Formula, Symmetry, System, Functional, Remark, Result, expt.
high quartz (silica), -, -, DFT-r2SCAN, without LO-TO splitting, top optical phonon 1206 cm⁻¹, SiO2 (P42/mnm): highest zone-centre phonon = 966.2 cm⁻¹ (Raman)
Sc2HfIn, P4/mmm, -, HSE12s, -, lowest optical phonon at the zone centre (negative if imaginary) 98.69 cm⁻¹, -
Sn2Pb13Si, P3m1, -, DFT-PBEsol, -, density of states within about 0.4 eV of the Fermi level 0.338 states/eV per atom, -
Ca2VInAl2S8, P-42m, -, DFT-HSE06, -, volume 23 Å³ per atom, -
Pt2Al, Pmma, -, HSE12s, -, theoretical band gap 0.0 eV, -
MoPd, Pmma, +1.5% biaxial strain in the (100) plane, DFT-r2SCAN, -, volume 15 Å³ per atom, -
CoPd7, I4/mmm, -, DFT-r2SCAN, -, theoretical band gap 0.0 eV, -
Fe3CoNi12, P4/mmm, -, SevenNet-0 (machine-learned potential), -, elastic constant C44 82.85 GPa; Poisson's ratio (Hill average) 0.353; longitudinal speed of sound in a polycrystal 5.397 km/s; transverse speed of sound in a polycrystal 2.570 km/s; elastic Debye temperature 387.0 K, -
SrSnO3 (strontium stannate), Imma, +2.4% strain applied along the [010] axis, DFT-r2SCAN, -, mean electron mass 0.33 electron masses, -
SrPS4, P-1, -, evGW0@r2SCAN, -, theoretical smallest direct gap 4.206 eV, -
InMnVH6, P312, -, DFT-r2SCAN, doubtful: the cell isn't fully relaxed, energy of formation 0.2 eV per atom, -
GaAl3P2Sb2, Amm2, -, DFT-PBEsol, -, volume 24 Å³ per atom, -
Ba2LaNbO6, C2/m, -, vdW-DF2, -, energy of formation -3.5 eV per atom, -
C13H10N4S5, C2, -, PET-OMat-S+D3(BJ) (machine-learned potential), without LO-TO splitting, top optical phonon 3210 cm⁻¹, -
CdTiO3 (cadmium titanate), Pnma, +0.8% strain applied along the [001] axis, EV93, -, median energy of the optical transitions 4.989 eV, -
CoAg, R-3m, "biaxial ε∥ = +0.8%, (0001) plane", SevenNet-0 (machine-learned potential), -, "energy relative to the unstrained cell 1.815 meV/atom; mean in-plane stress, positive in tension 2.431 GPa", -
Pt2Co5Cu, Cmmm, -, DFT-PBEsol, -, volume 12 Å³ per atom, -
Sc2FeCo3, R-3m, -, DFT-r2SCAN, -, bulk modulus 138 GPa, -
TaW2N3, R32, -, RPA@r2SCAN, -, energy of formation -0.5 eV per atom, -
ordered Ta0.5Nb0.5As, Imm2, -, DFT (LDA), -, theoretical band gap 0.0 eV, -
ZnSiP2 (zinc silicon phosphide), Aem2, -, DFT-HSE06, -, theoretical band gap 0.9 eV, "ZnSiP2 (I-42d): band gap = 2.13 eV (77 K, pseudodirect or indirect, weak, E perpendicular to c, possibly defect-related, absorption)"
BaCeCo2O6, P4/mmm, under 6 GPa pressure, DFT-r2SCAN, -, net moment 0.0 μB per atom, -
Fr4ZnP2, R-3m, using the Fr4CdP2 cell parameters, DFT-r2SCAN, -, elastic constant C33 21.82 GPa; elastic constant C44 4.50 GPa; Poisson's ratio (Hill average) 0.282; longitudinal speed of sound in a polycrystal 1.900 km/s; transverse speed of sound in a polycrystal 1.048 km/s; elastic Debye temperature 95.75 K, -
Pb2NbTaO6, P4/mmm, under 4 GPa pressure, DFT-PBEsol, -, volume 13 Å³ per atom, -